Q: What does DFT-LDA give for Ge1 In1 S4 Sb1 (space group #119)?
A: The calculated band gap is 0.00 eV.

Q: What does DFT (PBE) give for PdPtSn8 (space group C222)?
A: The calculated band gap is 0.00 eV.

Q: What does DFT (PBE) give for In3 O6 Sc1 (space group #146) ((0001)-plane biaxial strain: -1.5%)?
A: The calculated band gap is 1.92 eV.

Task: estimate the HSE06@PBE result for Br4 Mg1 Zn1 (space group #65).
Answer: calculated band gap 3.33 eV

Task: estimate the DFT (PBEsol) result for Eu2 Mg1 O3 (space group #71).
Answer: calculated band gap 0.00 eV

Q: What does DFT (r2SCAN) give for TiSn2 (space group I4/mcm)?
A: The calculated band gap is 0.00 eV.

Task: estimate the GW (G0W0@PBE) result for Mo1 S2 Se2 W1 (space group #8).
Answer: calculated band gap 1.17 eV
Experimentally, Mo1 S2 Se2 W1 (alloy, P63/mmc) has an optical gap of 1.74 eV (nanostructure, UV-Vis absorbance).

Task: estimate the HSEsol result for Al1 Ga1 O6 Sc2 (space group #8).
Answer: calculated band gap 4.51 eV

Task: estimate the GLLB-SC result for Br3 Cl3 Cs2 Sn2 (space group #99).
Answer: calculated band gap 1.43 eV
Measurements on CsSnCl1.5Br1.5 (alloy, Pm-3m) find a band gap of 2.26 eV (diffuse reflectance).

Task: estimate the DFT (PBEsol) result for Ge1 O6 Si1 Ti1 (space group #3) ((001)-plane biaxial strain: -1%).
Answer: calculated band gap 4.27 eV

Q: What does GW (G0W0@PBE) give for Ga2Al2PAs3 (space group P-4m2) (-1% biaxial strain in the (001) plane)?
A: The calculated band gap is 1.64 eV.

Q: What does hybrid DFT (HSE06) give for O4 Si1 Sn1 (space group #65) ((001)-plane biaxial strain: -0.75%)?
A: The calculated band gap is 3.82 eV.